Simulation summary

Tl3MnFeTe4 (space group P1)
functional: r²SCAN
theoretical least direct gap: 0.84 eV

SrZnCl4 (space group I4_1/a)
functional: HSE
theoretical least direct gap: 5.98 eV

LuSCl (space group P4_2/mmc)
functional: HSE
theoretical least direct gap: 3.29 eV

Ba3TiS5 (space group I4/mcm)
functional: r²SCAN
theoretical least direct gap: 1.72 eV

CsLuMnSe3 (space group Cmcm)
functional: HSE
theoretical least direct gap: 3.10 eV

KFeO2 (space group P6_322)
functional: r2SCAN+U
theoretical least direct gap: 3.12 eV

CsMnBr4 (space group C222_1)
functional: r2SCAN+U
theoretical least direct gap: 0.71 eV

KSbS2 (space group Cc)
functional: HSE06+D3
theoretical least direct gap: 2.32 eV
density: 3.58 g/cm³
energy above competing phases: 31 meV/atom
expt.: KSbS2 (C2/c): band gap 1.67 eV (polycrystal, 300 K, database entry flagged as not calculated); KSbS2 (monoclinic, C2/c): density 3.26 g/cm³ (X-ray density)

LiAg(OH)2 (space group C2/m)
functional: HSE
theoretical least direct gap: 4.27 eV
density: 4.41 g/cm³

K2MnTeO6 (space group P-6m2)
functional: r2SCAN+U
theoretical least direct gap: 1.92 eV

(C6H4O2)(Cl2) (space group P-1)
functional: r2SCAN+D4
theoretical least direct gap: 1.29 eV

LiBeAs (space group R3m)
functional: HSE
theoretical least direct gap: 2.74 eV

Fe2F7 (space group I4/mmm)
functional: r2SCAN+U
theoretical least direct gap: 4.08 eV

KNa5O3 (space group Imm2)
functional: HSE
theoretical least direct gap: 3.33 eV
density: 2.42 g/cm³

RbCa2InI6 (space group Pmn21)
functional: HSE
theoretical least direct gap: 3.96 eV

VO2F (space group Cc)
functional: HSE
theoretical least direct gap: 3.32 eV

NbS2I2 (space group C2/m)
functional: HSE06+D3
theoretical least direct gap: 2.26 eV
density: 5.08 g/cm³
energy above competing phases: -29 meV/atom

YOBr (space group P4/nmm)
functional: HSE
theoretical least direct gap: 5.78 eV

Cu3Hg2S2Cl3 (space group Imm2)
functional: HSE
theoretical least direct gap: 1.08 eV

La2Mg3Sb4 (space group P-3m1)
functional: HSE
theoretical least direct gap: 0.77 eV

Cs3TlF4 (space group I4/mmm)
functional: HSE
theoretical least direct gap: 5.71 eV

Li2MgS2 (space group P-4m2)
functional: r2SCANh
theoretical least direct gap: 4.45 eV
density: 1.87 g/cm³
energy above competing phases: 74 meV/atom

Tl2CdSnTe4 (space group I-42m)
functional: HSE
theoretical least direct gap: 1.09 eV

ZnGa2GeN4 (space group I-42m)
functional: r2SCANh
theoretical least direct gap: 2.89 eV
density: 6.15 g/cm³
energy above competing phases: 8 meV/atom
expt.: ZnGa2GeN4 (alloy, P63mc): band gap 3.02 eV

CsLa2CuSe6 (space group C2/c)
functional: HSE
theoretical least direct gap: 1.61 eV

KZnAs (space group P-6m2)
functional: HSE
theoretical least direct gap: 1.25 eV

Ag2PdBr6 (space group Fddd)
functional: HSE
theoretical least direct gap: 0.60 eV

LiCrVO3 (space group C2/m)
functional: r2SCAN+U
theoretical least direct gap: 1.81 eV

HfTaO3N (space group P2_1)
functional: r²SCAN
theoretical least direct gap: 3.39 eV
expt.: Ta0.5Hf0.5N0.5O1.5 (alloy, P21/c): smallest direct gap 2.66 eV (diffuse reflectance)

AgTeO3 (space group P2_1/m)
functional: HSE
theoretical least direct gap: 3.08 eV
density: 6.71 g/cm³
energy above competing phases: 17 meV/atom

LaMg2H7 (space group P4_12_12)
functional: HSE
theoretical least direct gap: 2.27 eV

Cs2MnCl5 (space group Pnma)
functional: r2SCAN+U
theoretical least direct gap: 0.95 eV